Computed values

WC run on PtCu8 [I4/mmm] finished: theoretical band gap = 0.0 eV
GFN1-xTB (tight binding) run on NbMoS4 [No. 164] (remark: doubtful: it relaxed to a cell whose proportions differ from the given one's by over 8%) finished: theoretical band gap = 0.0 eV
DFT-HSE06 run on MgVO2 [No. 12] finished: theoretical band gap = 2.9 eV
PBEsol0 run on β-InSe [No. 194], +2% (0001) biaxial strain finished: theoretical band gap = 1.2 eV; vs experiment: unstrained InSe (P63/mmc): band gap 1.34 eV (12 K, photoluminescence)